When K2NiF4-type Ba2ZrO4 is calculated with optB88-vdW, the elastic tensor component C33 is 192.1 GPa and the elastic tensor component C44 is 39.33 GPa.
When Ga3AlN4 in P3m1 is calculated with GGA-PBE, the elastic tensor component C33 is 361.8 GPa, the elastic tensor component C44 is 93.12 GPa, the Hill-averaged Poisson ratio is 0.246, the Vickers hardness H_V from an empirical formula is 16.35 GPa, the polycrystalline P-wave velocity is 7.800 km/s and the transverse sound velocity v_t of the polycrystalline aggregate is 4.527 km/s.
We ran r2SCAN meta-GGA on ScLuBiAlO6 in R3, #146 and found that its elastic tensor component C33 is 209.2 GPa, its elastic tensor component C44 is 72.67 GPa, its Hill-averaged Poisson ratio is 0.303, its polycrystalline P-wave velocity is 5.896 km/s, its transverse sound velocity v_t of the polycrystalline aggregate is 3.132 km/s and its θ_D from elastic constants is 453.3 K.
When rutile SnO2 in P42/mnm, #136 is calculated with GGA-PBEsol, the elastic tensor component C33 is 409.6 GPa, the elastic tensor component C44 is 90.94 GPa, the Hill-averaged Poisson ratio is 0.300, the polycrystalline P-wave velocity is 6.744 km/s, the transverse sound velocity v_t of the polycrystalline aggregate is 3.605 km/s and the θ_D from elastic constants is 521.9 K. In the lab, SnO2 (P42/mnm) shows a C33 of 449 GPa (single crystal, ultrasonic pulse superposition), a C44 of 103.1 GPa (cassiterite (rutile structure), 298 K), a Poisson's ratio of 0.291 (polycrystal, 293 K), a longitudinal speed of sound of 7.14 km/s (rutile, polycrystal), a transverse speed of sound of 3.75 km/s (polycrystal, ultrasonic) and a Debye temperature of 563 K (rutile).
We ran GGA-PBEsol on Cd2HgS3 in P3m1, #156 and found that its elastic tensor component C33 is 94.61 GPa, its elastic tensor component C44 is 14.71 GPa, its Hill-averaged Poisson ratio is 0.373, its polycrystalline P-wave velocity is 3.818 km/s, its transverse sound velocity v_t of the polycrystalline aggregate is 1.720 km/s and its θ_D from elastic constants is 197.3 K.
When 2H delafossite CuAlO2 is calculated with GGA-PBE, the elastic tensor component C33 is 527.0 GPa, the elastic tensor component C44 is 39.59 GPa, the Hill-averaged Poisson ratio is 0.295, the polycrystalline P-wave velocity is 7.434 km/s, the transverse sound velocity v_t of the polycrystalline aggregate is 4.012 km/s and the θ_D from elastic constants is 613.8 K.
When ordered Sc0.75In0.25N in P4/mmm, #123 is calculated with GGA-PBE, the elastic tensor component C33 is 316.4 GPa, the elastic tensor component C44 is 139.1 GPa, the Hill-averaged Poisson ratio is 0.219, the polycrystalline P-wave velocity is 8.224 km/s, the transverse sound velocity v_t of the polycrystalline aggregate is 4.932 km/s and the θ_D from elastic constants is 710.8 K.
When MnSi2 in I4/mcm, #140 is calculated with GGA-PBE, the elastic tensor component C33 is 363.1 GPa, the elastic tensor component C44 is 95.12 GPa, the Hill-averaged Poisson ratio is 0.240, the polycrystalline P-wave velocity is 8.275 km/s, the transverse sound velocity v_t of the polycrystalline aggregate is 4.840 km/s and the θ_D from elastic constants is 687.7 K.
We ran GGA-PBE on Cd2MgS2Se in P3m1, #156 and found that its elastic tensor component C33 is 85.05 GPa, its elastic tensor component C44 is 14.54 GPa, its Hill-averaged Poisson ratio is 0.349, its polycrystalline P-wave velocity is 4.212 km/s, its transverse sound velocity v_t of the polycrystalline aggregate is 2.030 km/s and its θ_D from elastic constants is 228.7 K.
We ran PW91 on hexagonal diamond Si in P63/mmc, #194 and found that its elastic tensor component C33 is 206.8 GPa, its elastic tensor component C44 is 49.29 GPa, its Hill-averaged Poisson ratio is 0.217, its Vickers hardness H_V from an empirical formula is 9.386 GPa, its polycrystalline P-wave velocity is 8.676 km/s and its transverse sound velocity v_t of the polycrystalline aggregate is 5.218 km/s. Experiment gives Si (Fd-3m) a microindentation hardness of 1150 kgf/mm², a longitudinal speed of sound of 8430 m/s and a transverse speed of sound of 5420 m/s (average value). Experiment gives Si (diamond cubic, Fd-3m) a Poisson's ratio of 0.28 (300 K, (100) orientation).
We ran GGA-PBE on Mg2SSe in P-4m2 and found that its elastic tensor component C33 is 62.85 GPa, its elastic tensor component C44 is 26.02 GPa, its Hill-averaged Poisson ratio is 0.342, its polycrystalline P-wave velocity is 5.275 km/s, its transverse sound velocity v_t of the polycrystalline aggregate is 2.588 km/s and its θ_D from elastic constants is 296.3 K.
We ran GGA-PBEsol on Hg2MgS2Se in I-4m2, #119 and found that its elastic tensor component C33 is 62.26 GPa, its elastic tensor component C44 is 22.79 GPa, its Hill-averaged Poisson ratio is 0.372, its polycrystalline P-wave velocity is 3.527 km/s, its transverse sound velocity v_t of the polycrystalline aggregate is 1.593 km/s and its θ_D from elastic constants is 181.7 K.
We ran GGA-PBEsol on wurtzite GaAs in P63mc, #186 and found that its elastic tensor component C33 is 153.1 GPa, its elastic tensor component C44 is 34.31 GPa, its Hill-averaged Poisson ratio is 0.247, its Vickers hardness H_V from an empirical formula is 6.389 GPa, its polycrystalline P-wave velocity is 4.880 km/s and its transverse sound velocity v_t of the polycrystalline aggregate is 2.829 km/s. Measurements on GaAs (F-43m) find a Knoop hardness of 7.5 GPa, a longitudinal speed of sound of 5150 m/s and a transverse speed of sound of 3.35 km/s (single crystal, 300 K, piezoelectrically active shear mode). Measurements on GaAs (sphalerite, F-43m) find a Poisson's ratio of 0.29.
We ran r2SCAN+D3(BJ) on YSc2InN4 in I4/mmm, #139 and found that its elastic tensor component C33 is 354.1 GPa, its elastic tensor component C44 is 136.9 GPa, its Hill-averaged Poisson ratio is 0.228, its polycrystalline P-wave velocity is 7.960 km/s, its transverse sound velocity v_t of the polycrystalline aggregate is 4.724 km/s and its θ_D from elastic constants is 671.9 K.
When ordered ZnS0.5Se0.5 in R3m, #160 is calculated with GGA-PBEsol, the elastic tensor component C33 is 129.4 GPa, the elastic tensor component C44 is 27.23 GPa, the Hill-averaged Poisson ratio is 0.308, the polycrystalline P-wave velocity is 4.842 km/s, the transverse sound velocity v_t of the polycrystalline aggregate is 2.552 km/s and the θ_D from elastic constants is 308.9 K.
When ordered Sc0.5Al0.5N in P3m1, #156 is calculated with GGA-PBEsol, the elastic tensor component C33 is 200.2 GPa, the elastic tensor component C44 is 66.89 GPa, the Hill-averaged Poisson ratio is 0.329, the polycrystalline P-wave velocity is 8.613 km/s, the transverse sound velocity v_t of the polycrystalline aggregate is 4.346 km/s and the θ_D from elastic constants is 629.5 K.